According to DFT (PBE), neutral carbon at an interstitial site in Al9Nb2Ti in C2/m, No. 12 (36-atom supercell) has a D(E) averaged from about 0.4 eV below to about 0.4 eV above EF of 0.235 states/eV per atom. At the PET-OMAD-S (machine-learned potential) level, Ga2In3P4As in R3m, No. 160 shows a minimum optical phonon frequency ω_min at the Γ point (imaginary modes negative) of 36.00 cm^-1. At the DFT (PBE) level, tellurium-site iodine (site 2 of 2) in Ga2OSTe in Imm2, No. 44 (substitution level 1/6) shows a computed widest band gap in the vicinity of the Fermi level of 1.437 eV and a computed energy gap between occupied and unoccupied states of 0.000 eV. At the DFT (PBE) level, an ultrathin sheet of SnZr3Ba4P4Cl4 (remark: doubtful: it includes the strain energy of another functional's geometry) shows an enthalpy of mixing from the two-dimensional end members BaSnPCl and BaZrPCl of the same structure type of 29.71 meV per atom. According to PBE0@PBE, LaNaOSe in R3m, No. 160 has a computed band gap of 3.72 eV. According to DFT (PBEsol), the (110) surface of tetragonal LaC2 in I4/mmm (13.8 Å film) has a computed band gap of 0.00 eV. Measurements on bulk LaC2 (tI6 (CaC2 type), I4/mmm) find a band gap of 0 eV (a metal, no gap). At the PET-OMAD-S (machine-learned potential) level, zinc-site magnesium in β-brass (ZnCu) (substitution level 1/16) shows a substitution energy of 0.12 eV. According to PBE+D3(BJ), an ultrathin sheet of GaIn3TeSe3 in Cm, No. 8 (1-layer slab) (remark: doubtful) has a VBM depth below vacuum of 5.77 eV. At the DFT (PBEsol) level, the Fe2P-type Pt2Ge (10-10) surface (5.9-Å-thick slab) shows a work function φ of 5.13 eV. According to HSEsol, the AlInAsSb (11-20) surface in P3m1, No. 156 (10.8-Å-thick slab) has a computed band gap of 1.52 eV. At the DFT (PBE) level, the Ni2SiGe (010) surface in Pmc2_1, No. 26 (17.3-Å-thick slab) shows a surface energy of 1.92 J/m2. At the DFT (PBEsol) level, the (001) surface of PtCuAl2 in P21 (4.8 Å film) shows a surface energy of 1.23 J/m2. At the SevenNet-0 (machine-learned potential) level, Hf2TiC3 in Immm shows a bulk modulus B of 254 GPa. According to DFT (PBE), the Mo4Nb3 (100) surface in C2/m, No. 12 (10.1-Å-thick slab) has a D(E) averaged from about 0.2 eV below to about 0.2 eV above EF of 1.032 states/eV per atom. According to r²SCAN+rVV10, the Al4Ti (100) surface in C2/m, No. 12 (3.6-Å-thick slab) (remark: doubtful: it includes the strain energy of another functional's geometry) has a surface energy of 1.72 J/m2. At the DFT (PBEsol) level, a (001)-cut slab of gadolinium antimonide (GdSb) (thickness t ≈ 9 Å) shows a magnetization M of 3.52 μ_B/atom. According to DFT (PBEsol), Ga2Al2PSb3 in Amm2, No. 38 has a bulk modulus B of 58 GPa. According to RPBE, a neutral scandium-site vacancy (site 2 of 3) in Ga2InSc3N6 in Cm, No. 8 (24-atom supercell) (remark: doubtful: the moment doesn't fit the electron count, so bands are partly filled on this k-mesh) has a computed widest band gap in the vicinity of the Fermi level of 1.325 eV and a computed energy gap between occupied and unoccupied states of 0.000 eV. At the PET-OMat-S (machine-learned potential) level, the (100) surface of HfNi2Si2 in I4/mmm (5.6 Å film) shows a surface energy of 2.08 J/m2. According to PBE0@PBE, a (110) slab of gallium phosphide (GaP) (11.7-Å-thick slab) has a VBM depth below vacuum of 6.10 eV. When it is measured, the ionisation energy is 5.95 eV ((110) face). According to HSE06@PBE, the TaBaSbO6 (11-20) surface in P312, No. 149 (5.4-Å-thick slab) has a computed direct gap Eg,dir of 4.407 eV. According to DFT (PBE), a sheet of TiPt2S2Se4 in Cm (2 layers) (remark: doubtful) has a VBM depth below vacuum of 5.53 eV. According to DFT (PBEsol), the NiFe3B2 (110) surface in Fmm2, No. 42 (5.4-Å-thick slab) has a work function φ of 4.47 eV. According to DFT-LDA, Ti4S2Se3Te3 in P3m1 has a D(E) averaged from about 0.4 eV below to about 0.4 eV above EF of 0.691 states/eV per atom. At the DFT (PBEsol) level, phosphorus-site sulfur (site 1 of 2) in Ni16Mn6P7 in Fm-3m, No. 225 (substitution level 1/7) shows a substitution energy of 0.92 eV. According to MACE-MPA-0 (machine-learned potential), Ag2SrO2 in I4_1/amd, No. 141 has a cell volume per atom of 17.6 Å³ per atom. According to DFT-LDA, a neutral cobalt-site vacancy in fluorite-type cobalt disilicide (24-atom supercell) has a D(E) averaged from about 0.4 eV below to about 0.4 eV above EF of 0.332 states/eV per atom. At the r2SCAN meta-GGA level, a neutral titanium-site vacancy (site 1 of 2) in Ti3ZrO8 in C222, No. 21 (36-atom supercell) shows a total magnetization of the cell of 0.000 Bohr magnetons and a largest single-site spin moment (m_max) of 0.618 Bohr magnetons. According to PBEsol+D3, an ultrathin sheet of Bi2Sb2Se3Te3 in C2/m, No. 12 (1-layer slab) has a VBM depth below vacuum of 5.33 eV. According to DFT-LDA, GaIn3PAs3 in Pm, No. 6 has a computed energy gap between occupied and unoccupied states of 0.000 eV. At the DFT (PBEsol) level, Li4AsP3Se8 in Cm shows a mass density of 4.321 g/cm³, an average nearest-neighbor distance of 2.397 Å, a cell parameter a of 12.88 Å, a length of lattice vector b of 7.637 Å, a c-axis length of 7.603 Å and a lattice angle β of the conventional cell of 121.8 deg. At the r²SCAN+D3(BJ) level, a neutral tellurium-site vacancy (next to 2 Bi and 1 Sb) in a sheet of BiSbSeTe2 (20-atom supercell) (remark: doubtful) shows a VBM depth below vacuum of 4.83 eV.